Calculated properties

ScBi3Sb2Se9 (P3m1) was studied in LDA, where its average volume per atom equals 26.0 Å^3/atom.

Within r2SCAN, Sn8Ge3C5 (Pm) is found to have an average volume per atom of 19.2 Å^3/atom.

Within r2SCAN, Ti4V5 (I4/mmm) is found to have an average volume per atom of 15.0 Å^3/atom.

CdHg3S4 (I-42m) was studied in PBEsol, where its average volume per atom equals 25.3 Å^3/atom.

Within MACE-MPA-0 (machine-learned potential), Sr2Ag2PSb (P-6m2) (under an applied pressure of 1.5 GPa) is found to have an average volume per atom of 25.4 Å^3/atom.

Within r2SCAN, Co6BSiGe (P-6) (FM spin arrangement) (remark: doubtful) is found to have an average volume per atom of 10.4 Å^3/atom.

Ge2Ga2S5 (P-3m1) (-2.4% biaxial strain in the (0001) plane) was studied in r2SCAN+rVV10, where its average volume per atom equals 18.5 Å^3/atom.

Experimentally, unstrained Ni3Sn (Pm-3m) has a volume of 13.03 Å³/atom (diffraction). Within PET-OMat-S (machine-learned potential), L12 Ni3Sn (Pm-3m) (uniaxial strain ∥ [001]: -1.2%) is found to have an average volume per atom of 12.9 Å^3/atom.

Within PET-MAD-S 1.6 (machine-learned potential), V3Ag (Pm-3m) (under an applied pressure of 5 GPa) is found to have an average volume per atom of 14.0 Å^3/atom.

CsScZnF6 (P312) was studied in r2SCAN, where its average volume per atom equals 18.7 Å^3/atom.

Within PBEsol, YZrFe2CGe2 (Cm) is found to have an average volume per atom of 14.7 Å^3/atom.

Within PBEsol, Ti5Co4Al (P4/mmm) is found to have an average volume per atom of 13.3 Å^3/atom.

NiBr3 (R-3c) was studied in r2SCAN, where its average volume per atom equals 23.4 Å^3/atom.

Within PBEsol, Ge5Si7C4 (Pm) (under an applied pressure of 20 GPa) is found to have an average volume per atom of 13.3 Å^3/atom.

Within PET-MAD-S 1.6 (machine-learned potential), Zn6SSeTe4 (Cm) is found to have an average volume per atom of 26.8 Å^3/atom.

Experiment gives unstrained MgF2 (P42/mnm) a volume of 10.88 Å³/atom (diffraction). rutile MgF2 (P42/mnm) ((110) in-plane biaxial strain of +2%) was studied in TM, where its average volume per atom equals 11.1 Å^3/atom.